Compound & Symmetry & Case & Method & V/N [Å³ per atom] & measured \\
\hline
Sr2PtGe & Amm2 & - & DFT (PBEsol) & 27.7 & - \\
Li5Pd & P-62m & - & DFT (r2SCAN) & 16.1 & - \\
Ni2In3 & P-3m1 & +0.8% uniaxial strain along [11-20] & DFT (r2SCAN) & 17.7 & unstrained Ni2In3 (P-3m1): volume 17.65 Å³/atom (diffraction) \\
BeSO4 & I-4 & - & DFT (PBEsol) & 11.8 & volume 11.59 Å³/atom (diffraction) \\
Lu2S2Se & Immm & - & DFT (PBEsol) & 24.8 & - \\
Cu2Ga2Se3S & C2 & - & PET-OMat-S+D3(BJ) (machine-learned potential) & 20.8 & - \\
ordered W0.25Mo0.75 & Immm & - & DFT (PBEsol) & 15.4 & - \\
WTiSi & Pmmn & - & DFT (PBEsol) & 15.2 & - \\
YZr2N3 & P-3m1 & - & r2SCAN+SOC & 12.8 & - \\
CdAs2 & P-3m1 & - & DFT (LDA) & 20.9 & - \\
Cs2AgTaSe4 & Fddd & -1% uniaxial strain along [010] & optPBE-vdW & 36.2 & - \\
Zr3Co4Ge4 & Immm & -1.6% biaxial strain in the (001) plane & hybrid DFT (HSE06) & 14.3 & - \\
TiTaNb2Ge2 & P4mm & - & DFT (r2SCAN) & 17.0 & - \\
TiS2 & P63mc & +0.8% biaxial strain in the (0001) plane & r2SCAN+D3(BJ) & 19.7 & unstrained TiS2 (C2/m): volume 39.12 Å³/atom (diffraction) \\
In6AlAs6Sb & R3m & at 2 GPa & HISS+SOC & 27.1 & - \\
MgAuGa & F-43m & - & hybrid DFT (HSE06) & 20.1 & MgAuGa (P-62m): volume 17.62 Å³/atom (296 K, diffraction) \\
NbCo2Cu & Fm-3m & -1.5% biaxial strain in the (001) plane & SCAN & 12.0 & - \\
LiCd2GaTe4 & I-42m & - & AM05 & 32.1 & - \\
Ba2SrCa & Cmmm & - & DFT (LDA) & 48.0 & - \\
β-As2Te3 & R-3m & +1.6% biaxial strain in the (0001) plane & r2SCAN+rVV10 & 28.6 & unstrained As2Te3 (C2/m): volume 28.47 Å³/atom (diffraction) \\
Cu3AsSeS3 & R3m & - & r2SCAN-L & 19.3 & - \\
Zr6AlC & R-3 & - & r2SCAN+D3(BJ) & 20.1 & - \\
YNiP2 & I-4m2 & - & SOGGA11 & 17.3 & - \\
Si5C3Ge2 & I-4m2 & -1.6% biaxial strain in the (001) plane & hybrid DFT (HSE06) & 13.7 & - \\
LaCoIrGe2 & I-4m2 & - & PET-OMat-S (machine-learned potential) & 18.2 & - \\
SrMgCuGa & R3m & - & DFT (PBEsol) & 23.7 & - \\
Bi2Te3 & Cm & - & r2SCAN+D3(BJ) & 35.4 & Bi2Te3 (R-3m): volume 33.95 Å³/atom (diffraction) \\
Ti2PtAl3 & R-3m & - & DFT (r2SCAN) & 15.6 & - \\
CsKAuCl & R3m & - & r2SCAN+D4 & 38.7 & - \\
ZnSnO3 & Amm2 & - & DFT (PBEsol) & 16.6 & - \\
TiAl2Si2 & P-3m1 & - & DFT (r2SCAN) & 16.9 & - \\
Al5NAs4 & Imm2 & - & MACE-MPA-0 (machine-learned potential) & 20.4 & - \\